Within PET-OMAD-S (machine-learned potential), β-germanium nitride (P6_3/m) is found to have an atomic volume of 12.4 Å^3/atom.
Within vdW-DF-cx, a neutral nitrogen interstitial defect in PtTe (R-3m) (periodic cell with 28 atoms) is found to have a N(E) within ~0.4 eV of EF of 0.447 states/eV per atom.
A neutral Li vacancy in Li2SiO3 (Cmc21) (48-atom cell, from the pure elements) was studied in SevenNet-0 (machine-learned potential), where its formation energy E_f equals 4.68 eV.
Experimentally, bulk ZrO2 (tetragonal, P42/nmc) has a band gap of 5.8 eV. Within PBE+D2, t-zirconia(100) (9.0 Å thick film) is found to have a calculated band-gap energy of 3.04 eV.
K2Pb2Si2O7 (P-3) was studied in DFT-PBE, where its E_f equals -2.09 eV/atom.
Within hybrid DFT (HSE06), the (100) surface of MgTaNbO6 (P-421m) (9.5 Å film) is found to have an E_vac − E_VBM of 9.15 eV.
Within r²SCAN+SOC, a neutral tungsten-on-molybdenum antisite in MoW2 (P-3m1) (27-site supercell, μ_Mo at the Mo-rich limit) (remark: doubtful: it includes the strain energy of another functional's geometry) is found to have a formation energy E_f of -0.02 eV.
Within HSEsol, a (110)-cut slab of cesium iodide (CsI) (thickness ~11 Å, K replacing the outermost Cs atoms) is found to have an electron affinity χ of 1.94 eV.
When bulk Ru (hexagonal, P63/mmc) is measured, the band gap is 0 eV (a metal, no gap). Within RPBE, fcc ruthenium(111) (8.7 Å thick film) is found to have a calculated band-gap energy of 0.00 eV.
Within PBE+D3(BJ), a nanosheet of WTaSe4 (C2/m) (3L) is found to have a cleavage energy Ecl of 0.63 J m⁻².
Zn4Hg4SeS3Te4 (Pm) was studied in Stillinger-Weber (force field), where its bulk modulus equals 68 GPa.
Within DFT (LDA), a (110)-cut slab of AlInCu (thickness ~9 Å, Ga replacing the outermost In atoms) is found to have an electron work function of 4.43 eV.
The (110) surface plane of cadmium oxide (CdO) (F-43m) (10.8 Å thick film) was studied in DFT-PBEsol, where its E_vac − E_VBM equals 5.77 eV.
A neutral zinc self-interstitial in ZnScSi (P-6m2) (periodic cell with 36 atoms) was studied in DFT-PBE, where its N(E) within ~0.4 eV of EF equals 0.436 states/eV per atom.
Y2ScAlN4 (Cm) was studied in DFT-PBEsol, where its atomic volume equals 14.7 Å^3/atom.
A (001)-cut slab of potassium fluoride (KF) (thickness ~14 Å, Ag replacing the outermost K atoms) was studied in DFT-PBE, where its E_vac − E_VBM equals 6.15 eV.
Within DFT (r2SCAN), BAlN2(010) (Pmn2_1) (5.0 Å thick film) is found to have an electron work function of 4.70 eV.
Ni2LaGe2(100) (I4/mmm) (6.2 Å thick film) was studied in DFT-PBEsol, where its electron work function equals 3.86 eV.
Chlorine on the oxygen site (site 3 of 3) in monoclinic indium germanate (1 out of 21) was studied in DFT (r2SCAN), where its length of lattice vector a equals 6.591 Å, its cell parameter along the b axis equals 9.020 Å, its lattice parameter c equals 5.035 Å, its mean nearest-neighbor distance dNN of the dopant site equals 2.205 Å and its change in cell volume per atom equals 2.888 %.
A neutral oxygen monovacancy (next to 1 Mo) in MoWO6 (P4/nmm) (periodic cell with 32 atoms) was studied in DFT-PBEsol, where its average outward relaxation of the first-neighbor shell around the defect equals 0.604 Å and its maximum host-atom displacement equals 0.604 Å.
Within DFT-PBEsol, fergusonite lanthanum niobate(010) (C2/c) (5.7 Å thick film) is found to have an electron affinity χ of 2.61 eV.
Experimentally, bulk TlBr (CsCl structure, Pm-3m) has a smallest direct gap of 3.02 eV (4.2 K, X6+ to X6-). Within HSE06@PBE, NaCl-type thallium bromide(110) (18.6 Å thick film) is found to have a calculated lowest direct bandgap of 2.889 eV.
Experimentally, Sn3Se5S (alloy, P-3m1) has an optical gap of 1.41 eV (300 K, piezoreflectance). Within HSE06@PBE, Sn3Se5S (R3) is found to have a calculated lowest direct bandgap of 1.415 eV.
ZrHf3Ca4S12 (Pm) was studied in MACE-MPA-0 (machine-learned potential), where its Voigt–Reuss–Hill shear modulus equals 26.39 GPa, its Hill Young's modulus EH equals 68.04 GPa, its highest Gamma-point phonon wavenumber of the calculated cell equals 338.5 cm^-1, its excess enthalpy over a mechanical mixture of Pnma CaZrS3 and Pnma CaHfS3 equals 0.180 meV atom⁻¹, its VRH Poisson's ratio equals 0.289 and its speed of sound (longitudinal, polycrystalline) equals 4.463 km s⁻¹.